Calculated properties

According to revPBE+D3, wurtzite BN ((0001) plane strained biaxially by +1.2%) has an atomic volume of 6.1 Å³/atom. When unstrained BN (F-43m) is measured, the volume is 5.91 Å³/atom (diffraction). At the GLLB-SC level, SnSi5C6 in C2 (at 15 GPa) shows a computed lowest direct bandgap of 2.620 eV.